{"formula": "CoWSi₄", "sg": "P4/mmm", "xc": "LAK", "DOS within ~0.2 eV of E_F [states/eV per atom]": 0.244}
{"formula": "Al3GaAs4", "sg": "P-43m", "case": "-2.25% biaxial strain in the (111) plane", "xc": "revPBE+D3(BJ)", "mean atomic volume [Å³ per atom]": 21.6}
{"formula": "Al₁₂Sb₃PAs₈", "sg": "Cm", "case": "+1.5% biaxial strain in the (001) plane", "xc": "GFN1-xTB (tight binding)", "strain-induced change in total energy [meV per atom]": 2.816, "mean in-plane stress (negative in compression) [GPa]": 1.311}
{"formula": "rock-salt NaBr", "sg": "Fm-3m", "case": "at 1.5 GPa", "experiment": "NaBr (Fm-3m) at ambient pressure: volume = 26.64 Å³/atom (diffraction)", "xc": "RPBE", "mean atomic volume [Å³ per atom]": 27.4}
{"formula": "LiInSe2", "sg": "Pna21", "case": "-1% biaxial strain in the (010) plane", "xc": "GGA-PBEsol", "mean atomic volume [Å³ per atom]": 25.7}
{"formula": "SnSi₃O₈", "sg": "C2/m", "xc": "GGA-PBE", "unit cell dimension a [angstrom]": 8.688, "lattice constant b [angstrom]": 5.717, "cell length c [angstrom]": 4.408, "ρ [g/cm^3]": 5.023, "mean nearest-neighbour (NN) spacing [angstrom]": 1.822, "lattice parameter β (conventional cell) [degrees]": 91.63}
{"formula": "BAl₂P₂As", "sg": "Imm2", "xc": "PET-MAD-S 1.6 (machine-learned potential)", "mean atomic volume [Å³ per atom]": 18.2}
{"formula": "tetragonal SnP", "case": "-1% biaxial strain in the (001) plane", "xc": "WC", "DOS within ~0.2 eV of E_F [states/eV per atom]": 0.242, "mean magnitude of the group velocity on the Fermi surface [10⁵ m/s]": 13.78, "strain-induced change in total energy [meV per atom]": 3.030, "mean in-plane stress (negative in compression) [GPa]": -2.183}
{"formula": "L10 AuCu", "sg": "P4/mmm", "case": "+1% biaxial strain in the (001) plane", "xc": "GGA-PBE", "DOS within ~0.2 eV of E_F [states/eV per atom]": 0.315, "mean magnitude of the group velocity on the Fermi surface [10⁵ m/s]": 11.31}
{"formula": "Zr3Al3C5", "sg": "P63/mmc", "xc": "SevenNet-l3i5 (machine-learned potential)", "heat of formation [eV/atom]": -0.60}
{"formula": "LaYO3", "sg": "P3m1", "xc": "GGA-PBE", "elastic tensor component C33 [GPa]": 141.1, "elastic tensor component C44 [GPa]": 62.37, "Poisson's ratio (Hill)": 0.383, "v_L (polycrystal) [km s⁻¹]": 5.184, "isotropic aggregate V_S [km s⁻¹]": 2.261, "Debye temperature derived from elastic moduli [K]": 306.8}
{"formula": "Mo₄Se₅S₃", "sg": "Cm", "xc": "rev-vdW-DF2", "mean atomic volume [Å³ per atom]": 19.6}
{"formula": "Pt₇GeSi", "sg": "P3m1", "xc": "PW91", "DOS within ~0.2 eV of E_F [states/eV per atom]": 0.490}
{"formula": "MgCdS2", "sg": "I-42d", "xc": "DFT-LDA", "Hill shear modulus [GPa]": 18.72, "VRH Young's modulus [GPa]": 51.46, "elastic tensor component C11 [GPa]": 81.32, "elastic tensor component C12 [GPa]": 60.82, "elastic tensor component C13 [GPa]": 61.38}
{"formula": "PtNi₃", "sg": "Pm3̄m", "case": "on the lattice of Ni3Fe", "xc": "SCAN", "DOS within ~0.2 eV of E_F [states/eV per atom]": 1.167, "spin polarization near E_F [%]": -66.78, "largest on-site spin moment [μ_B]": 0.780}
{"formula": "Al₃Ga₂InP₆", "sg": "Cm", "xc": "GFN1-xTB (tight binding)", "Hill shear modulus [GPa]": 35.53, "VRH Young's modulus [GPa]": 91.36}
{"formula": "Cu2CoSn", "sg": "Fm-3m", "xc": "WC", "magnetic moment [μB/atom]": 0.22}
{"formula": "L12 AlPt₃", "experiment": "AlPt3 (P4/mbm): formation enthalpy = -280 kJ/mol (quoted from the de Boer 1988 and Pretorius 1991 compilations)", "xc": "PET-MAD-S 1.6 (machine-learned potential)", "heat of formation [eV/atom]": -0.73}
{"formula": "CrW₂Ta₂Ti", "sg": "C2/m", "xc": "SevenNet-l3i5 (machine-learned potential)", "mean atomic volume [Å³ per atom]": 16.4}
{"formula": "W₃NbSe₅Te₃", "sg": "Cm", "xc": "PBE+D3(BJ)", "minimum first-shell coordination distance d_min of Te [angstrom]": 2.712, "distance from tellurium to the furthest atom in its first coordination sphere [angstrom]": 2.722}
{"formula": "B2 CsCl", "experiment": "band gap = 8.1 eV", "xc": "HSE", "calculated lowest direct bandgap [eV]": 6.349}
{"formula": "Pt₈GeSi₇", "sg": "Pm", "case": "+2.4% biaxial strain in the (001) plane", "xc": "GGA-PBE", "distance from silicon to the furthest atom in its first coordination sphere [angstrom]": 2.970, "out-of-plane strain normal to (001) [%]": -2.128}
{"formula": "Mo₃WS₆Te₂", "sg": "Imm2", "case": "-1.5% biaxial strain in the (010) plane", "xc": "optB86b-vdW", "calculated bandgap [eV]": 0.38}
{"formula": "GaInSc₂S₆", "sg": "Cm", "xc": "SevenNet-l3i5 (machine-learned potential)", "Hill shear modulus [GPa]": 20.00, "VRH Young's modulus [GPa]": 51.22, "Poisson's ratio (Hill)": 0.281, "v_L (polycrystal) [km s⁻¹]": 4.345, "isotropic aggregate V_S [km s⁻¹]": 2.399, "Debye temperature derived from elastic moduli [K]": 282.7}